Simulation summary

We ran GFN1-xTB (tight binding) on InGa3N4 in Amm2 (-1.5% biaxial strain in the (010) plane) and found that its E(ε) − E(0) is 3.432 meV atom⁻¹ and its direction-averaged in-plane stress σ_ip (positive for tension) is -2.723 GPa.

We ran PBE+D3(BJ) on rhombohedral BiSbS3 in R3m, No. 160 (uniaxial [1-100] strain of -1.5%) and found that its cell length a is 3.904 Å, its unit cell dimension c is 27.39 Å, its D_calc is 5.825 g/cm3, its ⟨d_NN⟩ is 2.722 Å, its minimum first-shell coordination distance d_min of S is 2.654 Å and its largest S–ligand distance in the first coordination shell is 2.949 Å.

We ran DFT-PBEsol on monoclinic Pb3Ta2O8 in C2, No. 5 and found that its electron effective mass is 0.74 mₑ.

We ran DFT-PBE on RuCoSi4 in P4/mmm (at 12 GPa) and found that its cell length a is 3.653 Å, its unit cell dimension c is 5.889 Å, its D_calc is 5.755 g/cm3, its ⟨d_NN⟩ is 2.290 Å, its minimum first-shell coordination distance d_min of Ru is 2.436 Å and its largest Ru–ligand distance in the first coordination shell is 2.436 Å.

We ran PBE+U on orthorhombic ErGd4Re2C7 in Cmmm, No. 65 and found that its average volume per atom is 14.6 Å³ per atom.

We ran DFT-PBEsol on orthorhombic Pt3Cd3Pb2 in Pmm2, No. 25 (cell parameters taken from Pt3Cd3Sn2) and found that its ⟨d_NN⟩ is 2.791 Å and its avg. 1NN shell distance (Pb site) is 3.061 Å.

When cubic Ca2TiPbO6 in Fm-3m, No. 225 is calculated with DFT-PBE (remark: without LO-TO splitting), the highest Γ-point phonon frequency is 804 1/cm.

When tetragonal perovskite PbTiO3 is calculated with HSEsol, the computed band gap is 3.14 eV.

We ran PET-OMat-S (machine-learned potential) on full-Heusler MnRu2Si and found that its average volume per atom is 12.9 Å³ per atom.

We ran DFT (LDA) on a free-standing 2D crystal of NbSeTe and found that its lowest optical-branch frequency at the BZ center (negative for an imaginary mode) is 105.8 1/cm.

We ran SevenNet-l3i5 (machine-learned potential) on Sr3Si2Sb4 in C2/c and found that its lowest optical-branch frequency at the BZ center (negative for an imaginary mode) is 29.50 1/cm.

We ran DFT-PBEsol on hexagonal TaPbSe2 in P-6m2, No. 187 (remark: without LO-TO splitting) and found that its highest Γ-point phonon frequency is 280 1/cm.

We ran MACE-MPA-0 (machine-learned potential) on rhombohedral ordered Cd0.25Zn0.75S in R3m, No. 160 and found that its average volume per atom is 21.6 Å³ per atom.

We ran Stillinger-Weber (force field) on Hg3Se2Te in Imm2 and found that its modulus of rigidity (Hill average) is 16.92 GPa, its polycrystalline Young's modulus (Hill) is 45.41 GPa, its Poisson's ratio (Voigt–Reuss–Hill average) is 0.342, its polycrystalline P-wave velocity is 2.930 km s⁻¹, its shear sound speed (polycrystalline) is 1.435 km s⁻¹ and its elastic-constant Debye temperature T_D is 154.6 K.

When CaCu5-type YNi5 is calculated with DFT-PBEsol, the average volume per atom is 13.0 Å³ per atom. Experiment gives YNi5 (P6/mmm) a volume of 13.58 Å³/atom (diffraction).

When hexagonal Ge2SiC in P-6m2, No. 187 (at 1 GPa) is calculated with GFN1-xTB (tight binding) (remark: without LO-TO splitting), the highest Γ-point phonon frequency is 556 1/cm.

When CoCuAl3 in P3m1 is calculated with DFT (r2SCAN), the average DOS within approximately ±0.2 eV of the Fermi level is 0.256 states/eV per atom.

We ran DFT-PBEsol on zinc-blende HgSe in F-43m, No. 216 and found that its average volume per atom is 28.9 Å³ per atom. Measurements on HgSe (F-43m) find a volume of 28.15 Å³/atom (diffraction).

We ran DFT (r2SCAN) on hexagonal VPBr in P-6m2, No. 187 and found that its computed band gap is 0.00 eV.

We ran SevenNet-0 (machine-learned potential) on V3W in Fm-3m and found that its lowest optical-branch frequency at the BZ center (negative for an imaginary mode) is 130.3 1/cm.

When cubic MnSn3Te4 in Pm-3m, No. 221 is calculated with DFT-PBE, the formation energy from the elements is -0.19 eV/atom.

When trigonal ordered W0.5Mo0.5S1.25Se0.75 in P3m1, No. 156 (+2.4% isotropic strain within the (0001) plane) is calculated with rVV10, the lowest optical-branch frequency at the BZ center (negative for an imaginary mode) is 16.17 1/cm.

We ran DFT (LDA) on orthorhombic NiSn in Pnma, No. 62 (uniaxial [001] strain of -2.25%) and found that its average DOS within approximately ±0.2 eV of the Fermi level is 0.277 states/eV per atom, its E(ε) − E(0) is 0.447 meV atom⁻¹ and its uniaxial normal stress (compression negative) is -0.475 GPa.

When cubic ordered GeZr0.5Ti0.5O3 in Fm-3m, No. 225 is calculated with LAK (remark: doubtful), the directionally averaged hole effective mass (harmonic mean) is 1.626 mₑ.

We ran DFT-PBEsol on trigonal ordered Sn0.5Ge0.5 in P3m1, No. 156 (cell parameters taken from InSn) and found that its computed band gap is 0.00 eV.

We ran vdW-DF-C09 on trigonal AuPd3In4 in P3m1, No. 156 (cell parameters taken from AuCu3In4) and found that its computed band gap is 0.00 eV.

When AlGaSb2 in P3m1 is calculated with DFT-PBEsol, the D_calc is 4.878 g/cm3, the ⟨d_NN⟩ is 2.656 Å, the cell length a is 4.330 Å, the unit cell dimension c is 7.134 Å and the mean bond length between the Sb site and its 4 nearest neighbours is 2.659 Å.

We ran DFT (r2SCAN) on BaPbO3 in Imma (-1.5% uniaxial strain along [100]) (remark: doubtful: the gap is so narrow that the bands may be inverted) and found that its directionally averaged hole effective mass (harmonic mean) is 0.648 mₑ.

We ran DFT (r2SCAN) on Be2ZnF6 in C222 and found that its electron effective mass is 0.77 mₑ.

We ran DFT-PBE on orthorhombic W2MoS9 in Cmmm, No. 65 (at 4.5 GPa) and found that its largest S–ligand distance in the first coordination shell is 2.332 Å and its ΔV/V_0 is -5.745 %.

We ran PET-OMat-S (machine-learned potential) on monoclinic ordered Ni2Ge0.5Si0.5 in C2/m, No. 12 (remark: doubtful) and found that its average volume per atom is 13.0 Å³ per atom.

We ran DFT-PBEsol on a sheet of VTe2 and found that its magnetization M is 0.31 μ_B/atom.